Simulation summary

low cristobalite (silica); GGA-PBE; single-crystal elastic constant C33 44.47 GPa; single-crystal elastic constant C44 72.41 GPa; ν (Hill average) -0.222; polycrystalline P-wave velocity 5.680 km/s; shear sound speed (polycrystalline) 4.365 km/s; θ_D from the mean sound velocity 559.0 K; vs observed: C33 42.4 GPa (single crystal, Brillouin scattering), C44 67.2 GPa (Brillouin scattering), Poisson's ratio -0.16 (α-cristobalite, average over directions), Debye temperature 475 K (cristobalite, low-temperature limit); SiO2 (amorphous): longitudinal speed of sound 5.9 km/s; SiO2 (amorphous, fused quartz): transverse speed of sound 3764 m/s
AlAuO2 (R-3m); PBEsol+U+D3; single-crystal elastic constant C33 525.9 GPa; single-crystal elastic constant C44 13.89 GPa; ν (Hill average) 0.361; polycrystalline P-wave velocity 5.346 km/s; shear sound speed (polycrystalline) 2.492 km/s; θ_D from the mean sound velocity 375.8 K
B2NP (P-6m2); vdW-DF2; single-crystal elastic constant C33 36.66 GPa; single-crystal elastic constant C44 5.62 GPa; ν (Hill average) 0.313
AlIn2O6Sc (P-6m2); r²SCAN; single-crystal elastic constant C33 293.4 GPa; single-crystal elastic constant C44 88.01 GPa; ν (Hill average) 0.319; polycrystalline P-wave velocity 7.201 km/s; shear sound speed (polycrystalline) 3.709 km/s; θ_D from the mean sound velocity 542.2 K